## tetragonal CdCu2GeSe4, (001)-plane biaxial strain: -3.6%
HSE06 hybrid DFT results
theoretical minimum direct band gap: 0.998 eV
energy relative to the unstrained structure: 15.04 meV atom⁻¹
direction-averaged in-plane stress σ_ip (positive for tension): -2.874 GPa
measured: unstrained CdCu2GeSe4 (tetragonal stannite, I-42m): band gap 1.2 eV (single crystal, 300 K, optical absorption)